Computed values

| Formula | Space group | System | Method | Remark | Result | observed |
|---|---|---|---|---|---|---|
| Heusler TiCo2Sn | Fm-3m | - | DFT-r2SCAN | doubtful | density of states within about 0.2 eV of the Fermi level 0.208 states/eV per atom | - |
| hexagonal scandium iron germanide (ScFeGe) | P-62m, no. 189 | -1% isotropic strain within the (10-10) plane | DFT-PBE | - | lattice constant c 3.928 Å; density 6.033 g/cm³; mean distance to the nearest neighbour 2.572 Å; shortest distance from Ge to its first shell of neighbours 2.434 Å; longest distance from Ge to its first shell of neighbours 2.765 Å; strain normal to the (10-10) plane 1.211 % | unstrained ScFeGe (P-62m): a = 6.532, c = 3.874 Å (2 K, neutron powder diffraction) |